First-principles data

PBEsol run on 15R-carborundum, under uniaxial strain of +1% in the [0001] direction finished: unit cell dimension a = 3.077 angstrom, unit-cell edge length c = 38.18 angstrom, mass per unit volume = 3.190 g/cm³, average nearest-neighbor distance = 1.888 angstrom, distance from silicon to the closest atom in its first coordination shell = 1.887 angstrom, maximum first-shell bond length around silicon = 1.909 angstrom [experimental value: unstrained SiC (15R, R3m): a = 3.07 Å (298 K), density = 3.21 g/cm³]
PBEsol run on α-cristobalite GeO2 (P41212), +0.8% biaxial strain in the (110) plane finished: unit cell dimension a = 4.988 angstrom, unit-cell edge length c = 7.243 angstrom, mass per unit volume = 3.857 g/cm³, average nearest-neighbor distance = 1.753 angstrom, distance from oxygen to the closest atom in its first coordination shell = 1.753 angstrom, maximum first-shell bond length around oxygen = 1.756 angstrom [experimental value: unstrained GeO2 (α): density = 6.239 g/cm³; unstrained GeO2 (α-cristobalite type, P41212): a = 4.99, c = 7.06 Å]
r2SCAN run on Y3Sc2AlN6 (Cm), -0.8% biaxial strain in the (100) plane finished: unit cell dimension a = 14.74 angstrom, unit cell dimension b = 3.233 angstrom, unit-cell edge length c = 6.480 angstrom, mass per unit volume = 5.146 g/cm³, average nearest-neighbor distance = 2.205 angstrom, distance from scandium to the closest atom in its first coordination shell = 2.177 angstrom
PBEsol run on SrCaCo2O5 (Pmmm) finished: unit cell dimension a = 3.582 angstrom, unit cell dimension b = 5.367 angstrom, unit-cell edge length c = 5.393 angstrom, mass per unit volume = 5.215 g/cm³, average nearest-neighbor distance = 1.983 angstrom, distance from oxygen to the closest atom in its first coordination shell = 1.791 angstrom
PBEsol run on Hf3ZrN4 (P-1), C2/m order with 42% unlike pairs finished: unit cell dimension a = 3.186 angstrom, unit cell dimension b = 5.516 angstrom, unit-cell edge length c = 5.526 angstrom, mass per unit volume = 12.39 g/cm³, average nearest-neighbor distance = 2.238 angstrom
r2SCAN run on WTi3O8 (C2/m), +2% biaxial strain parallel to (001) finished: unit cell dimension a = 9.505 angstrom, unit cell dimension b = 6.066 angstrom, unit-cell edge length c = 4.533 angstrom, mass per unit volume = 5.787 g/cm³, average nearest-neighbor distance = 1.976 angstrom, distance from tungsten to the closest atom in its first coordination shell = 1.961 angstrom
PBEsol run on LaZnTl (P6_3/mmc) finished: unit cell dimension a = 4.744 angstrom, unit-cell edge length c = 7.736 angstrom, mass per unit volume = 9.000 g/cm³, average nearest-neighbor distance = 2.944 angstrom
PBE+U run on CaCoF5 (C2/c) finished: unit cell dimension a = 9.031 angstrom, unit cell dimension b = 6.525 angstrom, unit-cell edge length c = 7.663 angstrom, conventional-cell β = 115.1 degrees
PBEsol run on Ga5AlAsSb5 (Pmm2) finished: unit cell dimension a = 4.280 angstrom, unit cell dimension b = 4.284 angstrom, unit-cell edge length c = 18.09 angstrom, mass per unit volume = 5.304 g/cm³, average nearest-neighbor distance = 2.607 angstrom
PBE run on HfSnO4 (P-4m2) finished: unit cell dimension a = 3.596 angstrom, unit-cell edge length c = 5.416 angstrom, mass per unit volume = 8.565 g/cm³, average nearest-neighbor distance = 2.050 angstrom, closest interatomic contact involving tin = 2.060 angstrom
LDA run on KLaZr2O6 (I-42m), P = 4.5 GPa finished: unit cell dimension a = 5.605 angstrom, unit-cell edge length c = 8.284 angstrom, mass per unit volume = 5.825 g/cm³, average nearest-neighbor distance = 2.156 angstrom, distance from lanthanum to the closest atom in its first coordination shell = 2.386 angstrom, maximum first-shell bond length around lanthanum = 2.386 angstrom
PBE run on ZrTiH2 (Pmmm) finished: unit cell dimension a = 3.069 angstrom, unit cell dimension b = 3.148 angstrom, unit-cell edge length c = 4.799 angstrom, mass per unit volume = 5.055 g/cm³, average nearest-neighbor distance = 1.928 angstrom, distance from titanium to the closest atom in its first coordination shell = 1.891 angstrom
LDA run on Nb4AsP3 (C2), -2% biaxial strain parallel to (001) finished: unit cell dimension a = 4.623 angstrom, unit cell dimension b = 11.09 angstrom, unit-cell edge length c = 4.758 angstrom, mass per unit volume = 7.347 g/cm³, average nearest-neighbor distance = 2.472 angstrom, distance from niobium to the closest atom in its first coordination shell = 2.460 angstrom
LDA run on WGeSi (Cmcm) finished: unit cell dimension a = 4.587 angstrom, unit cell dimension b = 7.965 angstrom, unit-cell edge length c = 4.583 angstrom, mass per unit volume = 11.29 g/cm³, average nearest-neighbor distance = 2.617 angstrom
r2SCAN+D3(BJ) run on germanium disulphide (Ibam) finished: unit cell dimension a = 5.938 angstrom, unit cell dimension b = 8.916 angstrom, unit-cell edge length c = 5.855 angstrom, mass per unit volume = 2.930 g/cm³, average nearest-neighbor distance = 2.227 angstrom, distance from germanium to the closest atom in its first coordination shell = 2.227 angstrom [experimental value: GeS2 (orthorhombic, Fdd2): density = 2.94 g/cm³ (287 K)]
PBE run on GeSn2N4 (I-42d), P = 8 GPa finished: unit cell dimension a = 7.227 angstrom, unit-cell edge length c = 6.672 angstrom, mass per unit volume = 6.978 g/cm³, average nearest-neighbor distance = 1.927 angstrom, distance from tin to the closest atom in its first coordination shell = 2.087 angstrom, maximum first-shell bond length around tin = 2.138 angstrom
PBE run on GeSiN2O (Cm), -2.25% biaxial strain parallel to (001) finished: unit cell dimension a = 5.543 angstrom, unit cell dimension b = 8.962 angstrom, unit-cell edge length c = 5.060 angstrom, mass per unit volume = 3.825 g/cm³, average nearest-neighbor distance = 1.712 angstrom, distance from oxygen to the closest atom in its first coordination shell = 1.633 angstrom
PBEsol run on TiIr3O8 (C2/m), under uniaxial strain of +3.6% in the [010] direction finished: unit cell dimension a = 8.925 angstrom, unit cell dimension b = 6.411 angstrom, unit-cell edge length c = 4.469 angstrom, mass per unit volume = 9.774 g/cm³, average nearest-neighbor distance = 1.955 angstrom, distance from oxygen to the closest atom in its first coordination shell = 1.952 angstrom
r2SCAN run on Zr3TiO8 (Amm2), P = 8 GPa finished: unit cell dimension a = 3.522 angstrom, unit cell dimension b = 7.020 angstrom, unit-cell edge length c = 10.24 angstrom, mass per unit volume = 5.898 g/cm³, average nearest-neighbor distance = 2.006 angstrom, distance from oxygen to the closest atom in its first coordination shell = 1.939 angstrom
PBEsol run on CdZnS2 (P3m1), under uniaxial strain of +2% in the [0001] direction finished: unit cell dimension a = 3.914 angstrom, unit-cell edge length c = 6.662 angstrom, mass per unit volume = 4.546 g/cm³, average nearest-neighbor distance = 2.383 angstrom, distance from cadmium to the closest atom in its first coordination shell = 2.494 angstrom, maximum first-shell bond length around cadmium = 2.531 angstrom
LDA run on Cs2HgF4 (I4/mmm), -3% biaxial strain in the (001) plane finished: unit cell dimension a = 4.401 angstrom, unit-cell edge length c = 14.42 angstrom, mass per unit volume = 6.451 g/cm³, average nearest-neighbor distance = 2.400 angstrom, distance from cesium to the closest atom in its first coordination shell = 2.818 angstrom, maximum first-shell bond length around cesium = 3.117 angstrom [experimental value: unstrained Cs2HgF4 (I4/mmm): a = 4.625 Å (single crystal, single-crystal diffraction)]
PBE run on PbHfO3 (Pbam) finished: unit cell dimension a = 5.898 angstrom, unit cell dimension b = 11.78 angstrom, unit-cell edge length c = 8.239 angstrom, mass per unit volume = 10.07 g/cm³, average nearest-neighbor distance = 2.165 angstrom, distance from hafnium to the closest atom in its first coordination shell = 2.047 angstrom [experimental value: a = 5.84, b = 11.706, c = 8.175 Å (powder neutron diffraction, on the paper's own axes)]
PBEsol run on MgZnO2 (R3m), +2.4% biaxial strain in the (0001) plane finished: unit cell dimension a = 3.309 angstrom, unit-cell edge length c = 30.97 angstrom, mass per unit volume = 4.129 g/cm³, average nearest-neighbor distance = 1.985 angstrom, distance from zinc to the closest atom in its first coordination shell = 1.982 angstrom, maximum first-shell bond length around zinc = 2.005 angstrom
PBE run on ScBSe3 (I-4m2), +3% biaxial strain parallel to (001) finished: unit cell dimension a = 3.733 angstrom, unit-cell edge length c = 15.52 angstrom, mass per unit volume = 4.494 g/cm³, average nearest-neighbor distance = 2.373 angstrom, distance from boron to the closest atom in its first coordination shell = 2.196 angstrom, maximum first-shell bond length around boron = 2.196 angstrom
PBEsol run on Heusler Ni2MnSn (Fm-3m), -2.25% biaxial strain in the (111) plane finished: unit cell dimension a = 5.912 angstrom, mass per unit volume = 9.365 g/cm³, average nearest-neighbor distance = 2.530 angstrom, distance from manganese to the closest atom in its first coordination shell = 2.523 angstrom, maximum first-shell bond length around manganese = 2.669 angstrom, (111) out-of-plane strain = 1.910 % [experimental value: unstrained Ni2MnSn (Fm-3m): a = 6.053 Å (X-ray diffraction)]
PBE run on Cd3Cu3P4 (P-42m), at 6 GPa finished: unit cell dimension a = 5.732 angstrom, unit-cell edge length c = 5.609 angstrom, mass per unit volume = 5.873 g/cm³, average nearest-neighbor distance = 2.410 angstrom, distance from copper to the closest atom in its first coordination shell = 2.313 angstrom, maximum first-shell bond length around copper = 2.315 angstrom
PBEsol run on TiMoN2O2 (C2/m), -0.5% biaxial strain parallel to (010) finished: unit cell dimension a = 12.63 angstrom, unit cell dimension b = 3.733 angstrom, unit-cell edge length c = 6.560 angstrom, mass per unit volume = 4.580 g/cm³, average nearest-neighbor distance = 1.847 angstrom, distance from oxygen to the closest atom in its first coordination shell = 1.801 angstrom
PBE+U run on Na2VO3F (Pnma) finished: unit cell dimension a = 7.221 angstrom, unit cell dimension b = 6.030 angstrom, unit-cell edge length c = 9.543 angstrom
PBEsol run on klockmannite cupric selenide, P = 5 GPa finished: unit cell dimension a = 3.897 angstrom, unit-cell edge length c = 16.77 angstrom, mass per unit volume = 6.437 g/cm³, average nearest-neighbor distance = 2.305 angstrom, distance from copper to the closest atom in its first coordination shell = 2.250 angstrom, maximum first-shell bond length around copper = 2.388 angstrom [experimental value: CuSe (covellite type (B18), P63/mmc) at ambient pressure: a = 3.94, c = 17.25 Å; CuSe (klockmannite (α), P63/mmc) at ambient pressure: density = 5.99 g/cm³]
PBE+D3(BJ) run on dibismuth tritelluride (R-3m) finished: unit cell dimension a = 4.387 angstrom, unit-cell edge length c = 30.27 angstrom, mass per unit volume = 7.905 g/cm³, average nearest-neighbor distance = 3.103 angstrom, distance from tellurium to the closest atom in its first coordination shell = 3.069 angstrom, maximum first-shell bond length around tellurium = 3.242 angstrom [experimental value: a = 4.383, c = 30.487 Å (293 K, maximum-melting composition, slightly Bi-rich), density = 7.74 g/cm³ (hexagonal, 298 K)]
PBE run on WMoO6 (Amm2), P = 1.5 GPa finished: unit cell dimension a = 7.439 angstrom, unit cell dimension b = 5.529 angstrom, unit-cell edge length c = 5.564 angstrom, mass per unit volume = 5.454 g/cm³, average nearest-neighbor distance = 1.799 angstrom, distance from oxygen to the closest atom in its first coordination shell = 1.740 angstrom
r2SCAN run on theta-dinickel silicide, P = 6 GPa finished: unit cell dimension a = 3.844 angstrom, unit-cell edge length c = 4.875 angstrom, mass per unit volume = 7.746 g/cm³, average nearest-neighbor distance = 2.292 angstrom [experimental value: Ni2Si (θ (Ni2In type), P63/mmc) at ambient pressure: a = 3.805, c = 4.89 Å; Ni2Si (θ, hexagonal, P63/mmc) at ambient pressure: density = 7.88 g/cm³ (X-ray)]